First-principles data

r2SCAN+rVV10 predicts that potassium ruthenate(VI) in #62 has a magnetization M of 0.00 μB per atom.

PBE predicts that FeHfTa4O13 in Cm has a computed energy gap of 0.00 eV.

Measurements on InSc3B (Pm-3m) find a volume of 18.96 Å³/atom (diffraction). r²SCAN gives perovskite-type InSc₃B a volume of 20.5 A^3/atom.

r²SCAN predicts that KSnI3 in R-3 has a compression modulus of 8 GPa.

r²SCAN gives PtBaF₅ in #2 a volume of 15.7 A^3/atom.

r²SCAN gives SnMnCa in #129 a rigidity modulus of 34 GPa and a modulus of elasticity of 83 GPa.

r2SCAN+D4 gives tellurium(IV) oxide in #113 a computed difference between the minimum direct gap and the fundamental band gap of the freestanding monolayer of 0.02 eV, a monolayer ionization potential of 6.73 eV, a work function difference ΔΦ between the two faces of a free-standing layer of 0.00 eV, a computed band gap shift of the free-standing single layer relative to the bulk of 1.36 eV and a 2D magnetization M2D of a freestanding layer of 0 μB per nm².

r2SCAN+U gives MoCaO₃ in #2 (element: Li) an average Li intercalation voltage of 1.71 V.

As measured, Re7B3 (P63mc) has a density of 18.629 g/cm³ (X-ray). PBE gives Re7B3 in P63mc a mass density of 18.33 g/cm^3, an E_hull (compound itself excluded from the hull) of 12 meV atom⁻¹, a cohesive energy Ec of 7.58 eV per atom and a density of states at the Fermi level of 0.51 per eV per atom.

HSE06 predicts that CoPb₂CsO₆ in #162 has a computed energy gap of 2.59 eV.

r2SCAN+rVV10 predicts that Ni₈Mn₁₄Si₇ in #225 (remark: the magnetic order is undecided) has a magnetization M of 1.72 μB per atom.

r2SCAN+rVV10 gives Tl₂HfB₂O₆ in #166 a rigidity modulus of 31 GPa and a modulus of elasticity of 80 GPa.

r²SCAN gives CuCs₃O₂ in #11 a magnetization M of 0.00 μB per atom.

In experiments on Ba2OTe (P4/nmm), the volume is 31.49 Å³/atom (200 K, diffraction). HSE06 gives Ba₂OTe in #152 a volume of 36.8 A^3/atom.

PBE predicts that trisodium thioantimonite in #161 has a mass density of 2.76 g/cm^3 and a cohesive energy Ec of 3.04 eV per atom.

r2SCAN+U+rVV10 predicts that caesium hexachloromolybdate(IV) in #139 has a largest site-resolved magnetic moment of 1.44 μB, a μ0M of 0.00 T and a magnetic energy difference ΔE = E_other − EFM (lowest-energy other order) of -2 meV per magnetic atom.